Simulation summary

Formula; Symmetry; Method; Result; observed
ScGaP2; R3m; DFT-r2SCAN; "density 3.58 g/cm^3; formation energy with respect to competing phases 278 meV atom⁻¹; E_coh per atom 4.24 eV/atom"; -
WC-type ZrSe; -; DFT-r2SCAN; "density 7.02 g/cm^3; formation energy with respect to competing phases -141 meV atom⁻¹; E_coh per atom 5.66 eV/atom; density of states at the Fermi level 0.08 per eV per atom"; -
tetragonal Th2OsC2; I4/mmm; vdW-DF3-opt2; formation energy -0.30 eV/atom; -
monoclinic ScTaS4; P2/m; DFT-r2SCAN; calculated band gap Eg 0.40 eV; -
tetragonal Li2PbSiO4; I-42m; DFT-r2SCAN; net magnetization 0.00 Bohr magnetons per atom; -
tetragonal TlAu2Te2; I4/mmm; DFT-r2SCAN; cell volume per atom 27.6 Å^3/atom; -
Cs2ZnCl4; Pnma; r²SCAN+rVV10; net magnetization 0.00 Bohr magnetons per atom; -
orthorhombic K2PdP2; Cmcm; DFT-r2SCAN; cell volume per atom 26.4 Å^3/atom; volume 26.05 Å³/atom (diffraction)
CdSnO3; Pnma; DFT-HSE06; formation energy -1.43 eV/atom; -
tetragonal Ta9Cd2C9; I4/mmm; DFT-r2SCAN; calculated band gap Eg 0.00 eV; -
orthorhombic Li2As; Pnma; DFT-r2SCAN; "maximum zone-center phonon frequency without the nonanalytic correction 462 cm-1; frequency of the lowest-lying optical mode 61 cm-1; root-mean-square vibrational frequency 269 cm-1"; -
tetragonal LuZnIn2; P4/mmm; DFT-PBEsol; formation energy -0.35 eV/atom; -
trigonal K2TeO3 (potassium tellurite); P-3; r²SCAN+rVV10, without spin-orbit coupling, averaged at 300 K; mean hole effective mass mh* 2.87 m_e; -
vacancy-ordered double perovskite cesium titanium bromide; -; DFT-HSE06; calculated Eg^dir 2.74 eV; -
monoclinic InRhSe2Cl2; P21/m; r²SCAN+rVV10; formation energy -0.87 eV/atom; -
tetragonal LaNi2; I4/mmm; DFT-r2SCAN; formation energy -0.21 eV/atom; LaNi2 (phase not stated): formation enthalpy -59.9 kJ/mol